Calculated properties

With AFQMC, we obtain for rhombohedral SbAsP$_6$ [R3, no. 146] a cohesive energy of the solid of 3.200 eV/atom.
With DFT-PBEsol, we obtain for orthorhombic CdSiPSb [I2$_1$2$_1$2$_1$, no. 24] a v$_t$ (polycrystal) of 2.441 km/s and an elastic Debye temperature θ$_D$ of 277.5 K.
Calculations on monoclinic Sc$_2$PSe [C2/m, no. 12] with PET-MAD-S 1.6 (machine-learned potential) yield an atomic volume of 19.5 Å³/atom.
Calculations on tetragonal RuPd$_2$Sc$_3$ [P4/mmm, no. 123] with DFT-PBEsol (remark: without LO-TO splitting) yield a highest-frequency Γ mode without LO–TO splitting of 303 cm⁻¹.
Calculations on orthorhombic ordered Cs$_{1.5}$Na$_{1.5}$H$_2$F [Amm2, no. 38] with HISS yield a calculated bandgap of 3.18 eV.
With rev-vdW-DF2, we obtain for tetragonal IrO$_2$ [P4$_2$/mnm, no. 136] (remark: without LO-TO splitting) a highest-frequency Γ mode without LO–TO splitting of 745 cm⁻¹. Experiment gives IrO2 (P42/mnm) a highest zone-centre phonon of 752 cm⁻¹ (rutile, Raman scattering).
Calculations on tetragonal AlHg$_2$CuSe$_4$ [I$\bar{4}$2m, no. 121] with DFT (LDA) yield a calculated bandgap of 0.00 eV.
Calculations on monoclinic Tl$_2$HSeBr [P2$_1$/m, no. 11] with DFT-r2SCAN yield a density of 6.654 g/cm3, a mean nearest-neighbour (NN) spacing of 2.458 Å, an a of 6.595 Å, a lattice constant c of 9.407 Å, an angle between the a and c axes of the conventional cell of 108.9 ° and a mean nearest-neighbour distance of Se of 1.472 Å.
With DFT-r2SCAN, we obtain for monoclinic Mg$_3$PBr$_3$ [Pm, no. 6] (remark: without LO-TO splitting) a highest-frequency Γ mode without LO–TO splitting of 430 cm⁻¹.
With DFT-HSE06, we obtain for tetragonal ordered Sn$_{0.25}$Si$_{0.25}$Ge$_{0.5}$ [P$\bar{4}$m2, no. 115] (pressure: 0.5 GPa) a calculated bandgap of 0.65 eV.
Calculations on tetragonal SnSSe [I4$_1$md, no. 109] (uniaxial [110] strain of +1.5%) with WC yield a calculated bandgap of 0.58 eV. In experiments on SnSSe (alloy, P-3m1), the band gap is 1.59 eV (nanostructure, diffuse reflectance).
Calculations on Hf2WAl3 [R-3m] (+3% uniaxial strain along [0001]) with AM05 yield a calculated bandgap of 0.00 eV.
With DFT-PBEsol, we obtain for half-Heusler SnIrNb an electron effective mass of 0.22 m_0.
With DFT-HSE06, we obtain for Cu3Al [Pmm2] a density of states within about 0.2 eV of the Fermi energy of 0.240 states/eV per atom and an average electron speed at the Fermi level of 10.07 10⁵ m/s.
Calculations on rhombohedral Sn$_4$Co$_2$Pd [R$\bar{3}$m, no. 166] with r²SCAN+rVV10 yield an atomic volume of 18.6 Å³/atom.
With DFT-r2SCAN, we obtain for orthorhombic HgPb$_2$SSe$_2$ [Imm2, no. 44] an atomic volume of 26.6 Å³/atom.
Calculations on trigonal ZrSi$_5$C$_4$Ge$_2$ [P3m1, no. 156] with DFT (LDA) yield a density of states within about 0.4 eV of the Fermi energy of 0.264 states/eV per atom.
Calculations on tetragonal Al$_3$Ta [P4/mmm, no. 123] with PET-OMAD-S (machine-learned potential) yield an atomic volume of 16.3 Å³/atom. In the lab, Al3Ta (I4/mmm) shows a volume of 15.75 Å³/atom (293 K, diffraction).
With MS1, we obtain for monoclinic Sc$_2$Te$_2$Se [Cc, no. 9] (+4.5% shear, axes [010] and [001]) an energy relative to the unstrained structure of 6.201 meV atom⁻¹ and a shear stress τ of 1.560 GPa.
Calculations on HfCuRhIn [F-43m] with SevenNet-0 (machine-learned potential) yield a K$_0$ of 159 GPa.
Calculations on cubic TaTl$_3$Te$_4$ [I$\bar{4}$3m, no. 217] with DFT-HSE06 yield a calculated bandgap of 2.08 eV.
With r²SCAN+D3(BJ)-ATM, we obtain for LaGeTaO6 [P-31c] a lowest zone-center optical phonon frequency (negative if imaginary) of 76.87 cm⁻¹, an orientationally averaged electronic relative permittivity ε$_r$,∞ of 4.058, a direction-averaged n(0) of 2.014 and a n$_e$ − n$_o$ of -0.122.
Calculations on monoclinic VP$_2$ [C2/m, no. 12] with vdW-DF yield a density of states within about 0.2 eV of the Fermi energy of 0.141 states/eV per atom.
Calculations on TeBr3 [Cm] (at 2 GPa) with HSE06+D3 yield a lowest zone-center optical phonon frequency (negative if imaginary) of 36.42 cm⁻¹.